Simulation summary

NiAs-type niobium monosulfide, (10-10) facet, 16.9 Å thin film by HSE06 hybrid DFT (remark: doubtful: it includes the strain energy of another functional's geometry) → E_surf 0.80 J m⁻²
Y2AuAg3 (P4mm, tetragonal), Ca-for-Y substitution (next to 6 Ag and 4 Au), substituted fraction x = 1/8 by AM05 (remark: doubtful: it includes the strain energy of another functional's geometry) → energy of substitution 0.48 eV
MgHgZn2Te4 (P3m1, trigonal), (11-20) facet, 8.8 Å thin film by DFT (PBEsol) → electron affinity (EA) 3.69 eV
CaAu3Zn3, (0001) slab, thickness ≈ 10 Å, indices referred to the ordered cell by DFT (PBEsol) → density of states within about 0.2 eV of the Fermi energy 0.339 states/eV per atom
NaMoF6 (Fm-3m), (001) surface, 4.2 Å film by r2SCAN meta-GGA → highest spin moment of any atom 0.849 μB
Ti4Co7Ge6 (Im-3m, cubic) by DFT (PBEsol) → density of states within about 0.4 eV of the Fermi energy 0.771 states/eV per atom
Mo3ReS4Se4 (Pmm2), neutral Se-on-Mo antisite (site 3 of 3), 24-atom cell, from the pure elements by HSE06+D3(BJ) (remark: doubtful: it includes the strain energy of another functional's geometry) → defect formation energy 5.88 eV
Ge10SiC (Cm, monoclinic), neutral missing Ge atom (site 4 of 10), 36 atoms per supercell, pure elements as reference by r2SCAN meta-GGA → defect formation energy 2.56 eV
Ti5VIr6 (Immm, orthorhombic), (001) facet, 12.1 Å thin film by vdW-DF-cx → magnetization M 0.09 μ_B/atom
PuOsB4 (Cmmm, orthorhombic), (010) facet, 14.1 Å thin film by optPBE-vdW (remark: not the ground state) → magnetization M 0.72 μ_B/atom
Sr2Bi2O5 (P21/c, monoclinic), neutral missing Bi atom, 36-atom simulation cell by r2SCAN meta-GGA → average outward displacement of the defect's nearest neighbors 0.342 Å, maximum displacement of a host atom from its unrelaxed position 0.865 Å
HgS (P42/mnm) by r2SCAN meta-GGA → V/N 27.5 Å³/atom [observed: HgS (F-43m): volume 25.05 Å³/atom (diffraction)]
scheelite-type sodium perrhenate, (001) facet, 8.7 Å thin film by SCAN → electron affinity (EA) 4.59 eV
CoTeBr (C2/m, monoclinic), neutral native Co interstitial, 36-atom simulation cell by TM → computed occupied-unoccupied gap 0.000 eV
Sr2IrAuIn4 (Amm2, orthorhombic), neutral missing Au atom, 32-atom simulation cell by HSE06 hybrid DFT → density of states within about 0.4 eV of the Fermi energy 0.410 states/eV per atom
Mg3Cd2Zn2O7 (Cm, monoclinic), neutral Cd antisite on the Zn site (site 2 of 2), 42-atom simulation cell by DD-PBE0 → computed largest Eg near the Fermi energy 3.001 eV, computed occupied-unoccupied gap 3.001 eV
YSc5S6 (C2/m, monoclinic), (010) facet, 16.5 Å thin film by HSE06 hybrid DFT → computed band gap Eg 0.00 eV
CsNaPbF6 (P312, trigonal), neutral H interstitial, 27 atoms per supercell, pure elements as reference by AM05 (remark: doubtful: it includes the strain energy of another functional's geometry) → defect formation energy -0.34 eV
La5AlSe8 (I-4, tetragonal), P-for-Se substitution (site 1 of 2), substituted fraction x = 1/16 by rev-vdW-DF2 → computed largest Eg near the Fermi energy 0.224 eV, computed occupied-unoccupied gap 0.000 eV
potassium chromite (P63/mmc, hexagonal), (11-20) facet, 6.1 Å thin film by HSEsol (remark: not the ground state) → highest spin moment of any atom 2.615 μB
FrScSe2 (P63/mmc), (11-20) surface, 4.0 Å film by HSE06 hybrid DFT → computed direct band gap 3.326 eV
Ta4AlC3 (P63/mmc), O substituting for C (site 2 of 2), 4.17% O by SOGGA11 → density of states within about 0.4 eV of the Fermi energy 0.350 states/eV per atom
Sc3Cu2 (P4/mmm, tetragonal), (101) facet, 12.6 Å thin film by r²SCAN+D3(BJ)-ATM (remark: doubtful: it includes the strain energy of another functional's geometry) → E_surf 1.77 J m⁻²
Ca3NiMnO6 (R-3c) by r2SCAN meta-GGA (remark: not the ground state) → V/N 11.5 Å³/atom